- Be4TeO7 [F-43m, no. 216]: r2SCAN formation energy per atom -2.4 eV/atom
- Ge2Sb2Se5 [P-3m1, no. 164], holes in the valence band: r2SCAN + SOC (remark: The undoped crystal's own electrons and holes change the coefficient by 10 μV/K or more up to 10¹⁸ per cm³ at 600 K and up to 10¹⁹ at 900 K, and the second set's often at heavier doping and lower temperature too. Those values hang on the gap, and on giving electrons and holes the same relaxation time. r2SCAN usually makes a gap too narrow. HSE06 gives these bands a gap of 0.38 eV) Seebeck coefficient S at T = 900 K and doping concentration 1e+18 cm⁻³ 78 μV/K, Seebeck coefficient S at T = 900 K and doping concentration 1e+19 cm⁻³ 242 μV/K, Seebeck coefficient S at T = 900 K and doping concentration 1e+20 cm⁻³ 259 μV/K, Seebeck coefficient S at T = 900 K and doping concentration 1e+21 cm⁻³ 110 μV/K
- CaPdIrO6 [P-31c, no. 163]: r2SCAN √⟨u_c²⟩ of Ca at 298 K 0.078 Å, rms vibrational amplitude of calcium in a direction perpendicular to c at 298 K 0.088 Å, √⟨u_c²⟩ of Pd at 298 K 0.077 Å, rms vibrational amplitude of palladium in a direction perpendicular to c at 298 K 0.058 Å, √⟨u_c²⟩ of Ir at 298 K 0.079 Å, rms vibrational amplitude of iridium in a direction perpendicular to c at 298 K 0.058 Å
- Cu2MgIn2S5 [Cm]: r2SCAN Cu phonon band center 106 1/cm, Mg phonon band center 259 1/cm, In phonon band center 124 1/cm, S phonon band center 258 1/cm
- LaRu2Al2B [P4/mmm, no. 123]: r2SCAN room-temperature resistivity 28 μΩ-cm
- Li2EuSiO4 [P3121, no. 152], T = 600 K: r2SCAN median heat-carrier MFP 17 nm, κ-weighted median phonon speed 3.0 km s⁻¹, κ-weighted median phonon relaxation time 5.5 ps
- Zn2FeRh3O8 [R-3m, no. 166]: r2SCAN+U (remark: without LO-TO splitting) ω_max(Γ) 630 1/cm
- pseudowollastonite-type strontium metasilicate, holes in the valence band: HSE06 + SOC (remark: The holes are so heavy that they may hop rather than move in bands, which the calculation assumes) Seebeck coefficient S at T = 300 K and doping concentration 1e+18 cm⁻³ 760 μV/K, Seebeck coefficient S at T = 300 K and doping concentration 1e+19 cm⁻³ 562 μV/K, Seebeck coefficient S at T = 300 K and doping concentration 1e+20 cm⁻³ 363 μV/K, Seebeck coefficient S at T = 300 K and doping concentration 1e+21 cm⁻³ 164 μV/K
- MnAlF5 [C2/c, no. 15], T = 300 K: r2SCAN+U 50% thermal conductivity accumulation frequency 115 1/cm, 90% thermal conductivity accumulation frequency 459 1/cm
- orthorhombic beryllium silicon nitride, electrons in the conduction band: PBEsol on HSE06 bands conductivity effective mass m*a (300 K) 0.56 mₑ, transport effective mass along the b axis at 300 K 0.57 mₑ, transport effective mass in the c direction at 300 K 0.35 mₑ
- Na5CuO2S [P4/mmm, no. 123], electrons in the conduction band: HSE06 + SOC Seebeck coefficient S at T = 900 K and doping concentration 1e+18 cm⁻³ -603 μV/K, Seebeck coefficient S at T = 900 K and doping concentration 1e+19 cm⁻³ -407 μV/K, Seebeck coefficient S at T = 900 K and doping concentration 1e+20 cm⁻³ -227 μV/K, Seebeck coefficient S at T = 900 K and doping concentration 1e+21 cm⁻³ -116 μV/K
- ordered Mg0.75Zn0.25S [P-43m, no. 215], T = 600 K: r2SCAN lattice contribution to the thermal conductivity 8.0 W/(m K), lattice contribution to thermal conductivity in the isotopically pure limit 8.2 W/(m K), polycrystalline lattice thermal conductivity (100 nm grain size) 5.2 W/(m K), lattice thermal diffusivity αL 4.4 mm²/s, CV per unit volume 1.83 MJ/(m³ K), heat-capacity-weighted anharmonic linewidth (% of frequency) 2.1
- YbCu2 [Imma, no. 74]: r2SCAN one-dimensional r.m.s. amplitude of vibration of ytterbium atoms at 0 K 0.036 Å, one-dimensional r.m.s. amplitude of vibration of copper atoms at 0 K 0.047 Å
- Ca4BiSbO [I4mm, no. 107]: r2SCAN + SOC (remark: The undoped crystal's own electrons and holes change the coefficient by 10 μV/K or more up to 10¹⁸ per cm³ at 900 K, and the second set's often at heavier doping and lower temperature too. Those values hang on the gap, and on giving electrons and holes the same relaxation time. r2SCAN usually makes a gap too narrow. HSE06 gives these bands a gap of 1.09 eV) electrical conductivity per relaxation time σ/τ of the undoped material at 600 K 0.00079 ×10¹⁸ per Ω m s, electrical conductivity per relaxation time σ/τ of the undoped material at 900 K 0.023 ×10¹⁸ per Ω m s
- Ba7Ti(BO3)6 [R-3]: r2SCAN √⟨u_c²⟩ of Ba at 298 K 0.103 Å, rms vibrational amplitude of barium in a direction perpendicular to c at 298 K 0.100 Å, √⟨u_c²⟩ of Ti at 298 K 0.070 Å, rms vibrational amplitude of titanium in a direction perpendicular to c at 298 K 0.079 Å, √⟨u_c²⟩ of B at 298 K 0.086 Å, rms vibrational amplitude of boron in a direction perpendicular to c at 298 K 0.090 Å
- post-perovskite calcium ruthenium trioxide: r2SCAN highest phonon frequency ω_max 732 1/cm, highest Γ-point LO phonon wavenumber 732 1/cm, average phonon frequency 356 1/cm, first-moment Debye temperature 683 K, largest gap in the phonon spectrum 0 1/cm, zero-point energy (ZPE) 66.2 meV atom⁻¹; vs lab value: Debye temperature = 607 K (polycrystal, calorimetric, low-temperature heat capacity)